Simulation summary

orthorhombic SnSe [Pnma, orthorhombic]
functional: r2SCAN+rVV10
bulk modulus K: 31 GPa
experiment: bulk modulus = 31.1 GPa (alpha-SnSe, GeS type, orthorhombic Pnma, synchrotron powder XRD in DAC)

AlBiBa2O6 [P-3m1, trigonal]
functional: HSE06
computed smallest valence-to-conduction band separation at the same k-point: 2.22 eV
computed energy gap including spin-orbit interaction: 2.27 eV

SiI2 [Pnma], interstitial H
functional: r2SCAN+rVV10, against HSE06's band edges
depth of the donor charge transition level from the CBM: 0.97 eV
acceptor CTL w.r.t. VBM: 0.98 eV
depth of the defect's deepest level from the nearer band edge: 0.78 eV

CoTcThSi2 [I-4m2, tetragonal]
functional: r²SCAN
formation energy from the elements: -0.71 eV per atom

Mg2Be17 [R-3m], (10-11) surface
functional: r²SCAN
surface formation energy: 1.70 J/m^2

GaCuSrBaO3Se [P4/nmm, tetragonal], (001) facet
functional: r2SCAN+rVV10
E_vac − E_VBM (semilocal DFT): 1.82 eV
CBM depth below vacuum (semi-local functional): 1.20 eV

Ra2PtAu2 [Cmcm]
functional: r²SCAN
bulk modulus K: 47 GPa

BaY4Ga4 [Pmmn]
functional: r2SCAN+rVV10
mass per unit volume: 5.12 g/cc
formation energy ΔE_cp relative to the most competing phases: 36 meV/atom
cohesive energy (E_coh): 4.18 eV per atom
density of states at the Fermi level: 0.56 per eV per atom

Bi4Pb2InNi2 [Pmn2_1, orthorhombic], (011) facet, non-spin-polarized
functional: r²SCAN
surface formation energy: 0.20 J/m^2

Zn3CuMg2 [R-3m, rhombohedral], (10-14) facet
functional: r²SCAN
surface formation energy: 1.30 J/m^2

ZrZnK2Se4 [Cm, monoclinic]
functional: DD-r2SCANH with spin-orbit coupling
computed bandgap: 1.74 eV

Cs2LiTaS4 [C2]
functional: r²SCAN
computed smallest valence-to-conduction band separation at the same k-point: 3.11 eV